First-principles data

crystal	symmetry	case	method	computed VBM–CBM gap [eV]	measured
SrNbNO$_{2}$	I4cm, no. 108	-	TPSSh	2.15	SrNbNO2 (alloy, I4/mcm): band gap = 1.9 eV (optical absorption edge)
Zr$_{3}$Ti$_{3}$Ge$_{2}$Si (10$\bar{1}$0)	P$\bar{6}$2m, no. 189	12.1 Å thick film	HISS	0.00	-
ordered Zn$_{0.625}$Cd$_{0.375}$Te	P1, no. 1	-	GW (G₀W₀@r²SCAN)	1.94	-
Zr$_{8}$Cu (100)	I4/mmm, no. 139	14.2 Å thick film	HSE06	0.00	-
SrMgZn2Si2	P-3m1	(11-20) surface, 4.2 Å film	HSE06	0.47	-
Cr$_{2}$CoB$_{2}$	P4/mbm, no. 127	-	HISS	0.00	-
BaHOBr	Pnma	-	HSEsol+SOC	5.45	-
Sn2GeCl8	P21/c	-	HSE06	2.42	-
ZrTaSi$_{2}$C$_{4}$	P1, no. 1	-	HSE06	0.00	-
ZnGa2S2Se2	P1	-	DD-RSH-CAM	3.15	-
BaPd2Al5	Immm	(100) surface, 10.4 Å film	r²SCAN+rVV10	0.00	-
YTaIr2Sb2	Pmn21	(110) surface, 12.0 Å film	r²SCAN	0.16	-